First-principles data

BaNb2O6 [Pbam], Pb substituting for Nb, 25% Pb / HSE06 hybrid DFT (remark: doubtful: the cells may be in different spin or electronic states, so their differences needn't come from the stated change) / calculated largest energy gap near the Fermi level 2.118 eV / calculated gap between the highest occupied and lowest unoccupied levels 2.118 eV; vs observed: undoped BaNb2O6 (C2221): band gap = 3.77 eV (powder, diffuse reflectance)
NbCuSe2 [P63mc], (11-20) surface, 3.5 Å film / BEEF-vdW / electronic density of states near the Fermi level (within about 0.2 eV) 1.051 states/eV per atom
UB2O6 [C2], sheet, 3 layers / mBEEF / EA 5.96 eV
CdHg2Se2Te [Cm], Br substituting for Te, 1 in 6 / DFT (PBEsol) (remark: doubtful: it includes the strain energy of another functional's geometry) / substitution energy -0.37 eV